Q: What does r²SCAN+U give for VTi2O4 in #12 (temperature: 300) (remark: without scattering by spins)?
A: The r2SCAN+U Boltzmann-transport lattice thermal conductivity κl along the highest-κ direction at room temperature is 22.11 W m⁻¹ K⁻¹, the average lattice thermal conductivity of the isotopically pure crystal at room temperature (BTE, r2SCAN+U) is 19.20 W m⁻¹ K⁻¹, the BTE-calculated LTC along the a axis at room temperature using r2SCAN+U is 13.92 W m⁻¹ K⁻¹, the lattice thermal conductivity along the b axis at room temperature (BTE, r2SCAN+U) is 20.90 W m⁻¹ K⁻¹ and the phonon thermal conductivity in the c direction at room temperature from the BTE with r2SCAN+U force constants is 21.69 W m⁻¹ K⁻¹.

Q: What does r²SCAN+rVV10 give for ScBiO4 in #109?
A: The shear elastic modulus is 75 GPa and the Young's modulus E is 196 GPa.

Q: What does DFT-r2SCAN give for Co7Zr4Ge6 in #229?
A: The mass per unit volume is 8.32 g/cc, the decomposition energy (negative if stable) is -16 meV per atom, the atomization energy per atom is 5.17 eV atom⁻¹ and the DOS at the Fermi level is 0.39 per eV per atom.

Q: What does HSE06 with independent particles, at long wavelengths give for Bi2O3 in Pccn (wavelength: 589)?
A: The HSE06 independent-particle refractive index in the long-wavelength limit is 2.11 and the Δn(ω→0) (IPA on HSE06 bands) is 0.104.
Measurements on Bi2O3 (α (bismite), P21/c) find a refractive index of 2.42 (at 589 nm).

Q: What does ensemble Monte Carlo (on r²SCAN's valleys corrected by HSE06, with an input set by hand) give for CdMg2Se3 in #9 (bands: hse06, direction: fastest, kelvin: 300, field: 100, length: 50, height: 0.8) (remark: with an input chosen by hand)?
A: The electron ⟨v⟩ over the first 50 nm travelled at F = 100 kV/cm is 2.17 10⁷ cm/s and the MC-simulated electron mobility μn along the applied field is 390 cm2/V·s.

Q: What does DFT-r2SCAN give for Cu2SrSi2 in #139?
A: The phonon-limited resistivity at room temperature along the most conductive direction (r2SCAN, with any spin-orbit correction) is 7.76 uOhm cm.

Task: estimate the DFT-r2SCAN result for the (010) face of Zr8C4N3 in #12.
Answer: surface energy 1.7 J m⁻²

Task: estimate the Boltzmann equation in r²SCAN result for orthorhombic barium indium oxide (temperature: 300, grain: 5).
Answer: mean κ_lat at room temperature obtained by solving the phonon Boltzmann equation with r2SCAN force constants 2.77 W m⁻¹ K⁻¹, lattice thermal conductivity along the least conductive direction at room temperature (BTE, r2SCAN) 2.63 W m⁻¹ K⁻¹, anisotropy factor κ_lat(max)/κ_lat(min) at room temperature from the BTE with the r2SCAN meta-GGA 1.12, average frequency-normalised phonon linewidth at room temperature (Boltzmann transport, r2SCAN) 3.31 %, fractional contribution of intermode tunnelling to κph at room temperature from the phonon Boltzmann equation in r2SCAN 13.36 % and r2SCAN-BTE mean phonon thermal conductivity κph at room temperature with 5 nm grains 0.980 W m⁻¹ K⁻¹

Q: What does Boltzmann equation in r²SCAN give for cubic ytterbium difluoride?
A: The fractional contribution of intermode tunnelling to κph at room temperature from the phonon Boltzmann equation in r2SCAN is 5.53 % and the average frequency-normalised phonon linewidth at room temperature (Boltzmann transport, r2SCAN) is 4.80 %.

Q: What does DFT-HSE06 give for AgAlO2 in P63/mmc?
A: The calculated smallest direct band-gap energy Eg,dir is 4.09 eV, the calculated Eg^SOC is 2.87 eV, the mass per unit volume is 6.28 g/cc and the decomposition energy (negative if stable) is -32 meV per atom.
In the lab, AgAlO2 (Pna21) shows a band gap of 2.95 eV (powder).

Q: What does DFT-r2SCAN give for Ga3Cu7Th2 in #10?
A: The minimum over directions of the r2SCAN phonon-limited resistivity ρ at room temperature is 23.78 uOhm cm.

Task: estimate the strained cells' stresses (r²SCAN) result for Nb8BaO14 in #55.
Answer: longitudinal elastic modulus (AMSET input) 342 GPa

Q: What does r²SCAN with independent particles and HSE06's gap give for BiOF (bismuthyl fluoride) in #57?
A: The Abbe value is 29.1, the spread of the absorption onset energy E_onset between polarisations is 0.94 eV, the electronic contribution to the relative permittivity at the independent-particle level is 4.46, the photovoltaic efficiency limit for an absorber thickness of 500 nm is 0.0 % and the abs. coeff. (589 nm) is 0.00 per μm.

Task: estimate the DFT-r2SCAN result for ordered CuTe0.5Se1.5 in #9.
Answer: average sound velocity vm 1.94 km/s, maximum sound velocity over all directions 3.94 km/s, slowest speed of sound in any crystal direction 1.09 km/s, longitudinal acoustic impedance of the polycrystalline aggregate 19.9 MRayl and minimum lattice thermal conductivity at room temperature (Cahill model) 0.46 W m⁻¹ K⁻¹

Q: What does r²SCAN+rVV10 give for the (100) face of SnCdCu2Te3Se in #8 (remark: may be polar)?
A: The surface energy is 0.5 J m⁻².

Q: What does DFT-r2SCAN give for the (213) face of Al2Zr4S in #122?
A: The surface energy is 1.6 J m⁻².

Q: What does an optimally tuned hybrid with spin-orbit coupling give for GaTaO4 in Pnc2?
A: The calculated E_gap is 5.6 eV.
In experiments on GaTaO4 (P2/c), the band gap is 4.61 eV (powder, diffuse reflectance).

Q: What does DFT-r2SCAN give for Sc4Se3S2 in #12?
A: The net spin moment is 0.0 μB/atom.

Q: What does DFT-r2SCAN give for ScNdSi in #139 (remark: 4f moments left out)?
A: The maximum local moment m_max is 0.25 Bohr magnetons, the μ0M is 0.16 T, the magnitude of the spin polarisation of the Fermi-level density of states is 44 % and the magnetic energy difference ΔE = E_other − EFM (lowest-energy other order) is 13 meV per magnetic atom.

Q: What does DFT-r2SCAN give for W3Ti in #71?
A: The root mean square Fermi velocity is 5.13 10⁵ m/s, the a-axis plasma energy ħω_p is 6.28 eV, the plasma frequency along the b axis is 5.92 eV and the c-axis plasma frequency is 4.84 eV.

Q: What does vdW-DF3-opt2 give for Ta2Te in #129?
A: The net spin moment is 0.0 μB/atom.

Q: What does r²SCAN+rVV10 give for the (010) face of Ir3Fe5 in #65?
A: The surface energy is 2.8 J m⁻².

Q: What does r²SCAN+D4 give for orthorhombic molybdic anhydride?
A: The net spin moment is 0.0 μB/atom.

Q: What does Boltzmann equation in r²SCAN give for Mg2HgZn2Se5 in I-4m2?
A: The fractional contribution of intermode tunnelling to κph at room temperature from the phonon Boltzmann equation in r2SCAN is 4.64 %, the anisotropy factor κ_lat(max)/κ_lat(min) at room temperature from the BTE with the r2SCAN meta-GGA is 2.74, the lattice thermal conductivity along the least conductive direction at room temperature (BTE, r2SCAN) is 1.17 W m⁻¹ K⁻¹, the average frequency-normalised phonon linewidth at room temperature (Boltzmann transport, r2SCAN) is 2.30 %, the mean κ_lat at room temperature obtained by solving the phonon Boltzmann equation with r2SCAN force constants is 2.52 W m⁻¹ K⁻¹ and the r2SCAN orientationally averaged lattice thermal conductivity κ_lat for 20 nm grains at room temperature is 1.41 W m⁻¹ K⁻¹.